Compound, Symmetry, System, Method, Remark, net magnetic moment μ [Bohr magnetons per atom], experiment
Ca2FeO3Cl, #129, +2% equibiaxial strain in (001), r2SCAN, -, 0.70, -
CuFeBi, #129, +1.6% [001] uniaxial strain, vdW-DF-C09, -, 0.81, -
RhCo4Ga5, #123, +0.5% [001] uniaxial strain, BEEF-vdW, -, 0.08, -
NaLi2CrF6, #148, same cell size and shape as NaLi2MoF6, r2SCAN, -, 0.30, -
MnCo2Fe8, #12, -, r2SCAN, -, 2.35, -
CoPd5, #65, -, LDA (VWN), -, 0.62, -
L21 MnCo2Ge, -, "(001) in-plane biaxial strain of +3%, no out-of-plane cell relaxation", PBEsol, -, 1.25, "unstrained MnCo2Ge (Fm-3m): saturation moment per atom 1.25 μB (polycrystal, 4.2 K, magnetisation at 70 kOe)"
C10H10FeN4O10, #2, -, LDA+U, -, 0.11, -
V3WFe2, #123, same cell size and shape as Ta3WFe2, PBEsol, doubtful, 0.28, -
Rb3CrTe4, I-43m, -, PBEsol, -, 0.12, -
VTiTaO6, #102, -, PBEsol, -, 0.22, -
Ni9GaGe2, I4/mmm, I4/mmm order with 56% unlike pairs, PBEsol, -, 0.03, -
CoNiMn2, #187, same cell size and shape as CoNiPt2, r2SCAN, doubtful: two programs disagree under PBEsol, 2.53, -
Zr2VAl3, #166, FM state, PBEsol, -, 0.00, -
VSn2PtS8, #10, -, rev-vdW-DF2, -, 0.08, -
Co3Ni3GeSi5, Pmm2, -1.5% biaxial strain in the (001) plane, r2SCAN, -, 0.13, -